According to DFT-r2SCAN, a film with its surfaces parallel to the (100) planes of Ti2BC (~9 Å thick, indexed on the ordered crystal's axes, outermost Ti replaced by Zr) has a density of states within about 0.2 eV of the Fermi energy of 0.358 states/eV per atom.
At the DFT-r2SCAN level, the (111) surface of NiSi2 (Fm-3m) (15.6 Å film) shows a density of states within about 0.2 eV of the Fermi energy of 0.306 states/eV per atom.
At the DFT-PBE level, the (11-20) surface of PdPtSbSn (P3m1, trigonal) (6.2-Å-thick slab) shows a density of states within about 0.2 eV of the Fermi energy of 0.474 states/eV per atom.
According to DFT-PBE, the (001) surface of rocksalt ZrN (Fm-3m, cubic) (13.7-Å-thick slab) has a density of states within about 0.2 eV of the Fermi energy of 0.299 states/eV per atom.
At the DFT-r2SCAN level, CdGeSe3 (R3m, rhombohedral) shows a density of states within about 0.2 eV of the Fermi energy of 0.548 states/eV per atom.
According to DFT-PBEsol, HfVO4 (Cmmm, orthorhombic) has a density of states within about 0.2 eV of the Fermi energy of 0.582 states/eV per atom, a spin polarisation near the Fermi level of 99.99 % and a largest single-site spin moment (m_max) of 1.017 μ_B.
At the DFT-PBE level, the (010) surface of oP10-FeB4 (10.5-Å-thick slab) (remark: doubtful) shows a density of states within about 0.2 eV of the Fermi energy of 0.255 states/eV per atom.
Measurements on FeI2 (P-3m1) find an ordered moment of 3.7 μB (for Fe). According to rVV10, FeI2 (P-3m1, trigonal) has a density of states within about 0.2 eV of the Fermi energy of 1.141 states/eV per atom, a ⟨vF⟩ of 0.984 10⁵ m/s, a spin polarisation near the Fermi level of -97.54 % and a largest single-site spin moment (m_max) of 3.381 μ_B.
According to DFT-PBEsol, YScAs2 (P4/mmm) has a density of states within about 0.2 eV of the Fermi energy of 0.122 states/eV per atom.
According to DFT-r2SCAN, the (110) surface of B2 CoAl (Pm-3m) (8.0 Å film) has a density of states within about 0.2 eV of the Fermi energy of 0.605 states/eV per atom.
According to AM05, the (111) surface of Cu3Ni (Pm-3m) (8.2 Å film) has a density of states within about 0.2 eV of the Fermi energy of 0.510 states/eV per atom.
According to DFT-PBEsol, α-Al has a density of states within about 0.2 eV of the Fermi energy of 0.406 states/eV per atom and a ⟨vF⟩ of 14.29 10⁵ m/s.
At the PBE+D3(BJ) level, L21 LuCu2In shows a density of states within about 0.2 eV of the Fermi energy of 0.344 states/eV per atom and a ⟨vF⟩ of 7.113 10⁵ m/s.
According to DFT-PBE, the (110) surface of IrCuAl2 (P4/mmm, tetragonal) (8.4-Å-thick slab) has a density of states within about 0.2 eV of the Fermi energy of 0.423 states/eV per atom.
According to DFT-PBEsol, the (10-10) surface of Cr2GaC MAX phase (9.8-Å-thick slab) has a density of states within about 0.2 eV of the Fermi energy of 0.834 states/eV per atom, a spin polarisation near the Fermi level of 15.97 % and a largest single-site spin moment (m_max) of 1.882 μ_B.
According to DFT-PBEsol, the (001) surface of gamma-TiCu (P4/nmm, tetragonal) (5.8-Å-thick slab) has a density of states within about 0.2 eV of the Fermi energy of 2.284 states/eV per atom.
According to DFT (LDA), a 2D slab of 1T-PtSSe (thickness of 5 layers) (remark: doubtful) has a density of states within about 0.2 eV of the Fermi energy of 0.180 states/eV per atom.
According to DFT-PBEsol, the (001) surface of Ta2WSi6 (C222, orthorhombic) (6.5-Å-thick slab) has a density of states within about 0.2 eV of the Fermi energy of 0.779 states/eV per atom.
According to DFT-r2SCAN, the (111) surface of L12 Ni3Pd (4.2-Å-thick slab) has a density of states within about 0.2 eV of the Fermi energy of 1.172 states/eV per atom, a spin polarisation near the Fermi level of -71.18 % and a largest single-site spin moment (m_max) of 0.836 μ_B.
According to RPBE, the (010) surface of Co4HfZrSi4 (C2/m, monoclinic) (3.7-Å-thick slab) has a density of states within about 0.2 eV of the Fermi energy of 0.919 states/eV per atom.
At the DFT-PBEsol level, the (100) surface of SnSi (Pmma) (6.4 Å film, hydrogen-capped) shows a density of states within about 0.2 eV of the Fermi energy of 0.043 states/eV per atom.
At the LDA (VWN) level, a film with its surfaces parallel to the (0001) planes of Ru (around 13 Å in thickness) shows a density of states within about 0.2 eV of the Fermi energy of 0.967 states/eV per atom.
At the revPBE level, TaN (P-62m, hexagonal) shows a density of states within about 0.2 eV of the Fermi energy of 0.091 states/eV per atom.
At the DFT-PBE level, the (010) surface of PtNi2 (P21/m, monoclinic) (6.7-Å-thick slab) shows a density of states within about 0.2 eV of the Fermi energy of 1.679 states/eV per atom, a spin polarisation near the Fermi level of -72.79 % and a largest single-site spin moment (m_max) of 0.901 μ_B.
According to DFT-PBE, rock-salt LaTe (Fm-3m) has a density of states within about 0.2 eV of the Fermi energy of 0.726 states/eV per atom and a ⟨vF⟩ of 6.164 10⁵ m/s.
At the DFT-PBE level, the (110) surface of ZrTaSi4 (F222) (4.3 Å film) shows a density of states within about 0.2 eV of the Fermi energy of 0.642 states/eV per atom.
At the DFT (LDA) level, the (100) surface of TaMoN (P4/nmm, tetragonal) (7.7-Å-thick slab) shows a density of states within about 0.2 eV of the Fermi energy of 0.652 states/eV per atom.
At the DFT (LDA) level, the (010) surface of RbKRe4As4 (C2/m, monoclinic) (5.9-Å-thick slab) shows a density of states within about 0.2 eV of the Fermi energy of 0.976 states/eV per atom.
At the RPBE level, the (010) surface of PtAu3 (C2/m, monoclinic) (5.7-Å-thick slab) (remark: doubtful) shows a density of states within about 0.2 eV of the Fermi energy of 0.355 states/eV per atom.
At the DFT-PBEsol level, CaCuP (P63/mmc) (remark: doubtful) shows a density of states within about 0.2 eV of the Fermi energy of 0.083 states/eV per atom.
At the DFT-r2SCAN level, the (10-10) surface of HfN (P63/mmc) (5.5 Å film) (remark: doubtful) shows a density of states within about 0.2 eV of the Fermi energy of 0.232 states/eV per atom.
According to DFT-PBEsol, rutile IrO2 has a density of states within about 0.2 eV of the Fermi energy of 0.483 states/eV per atom.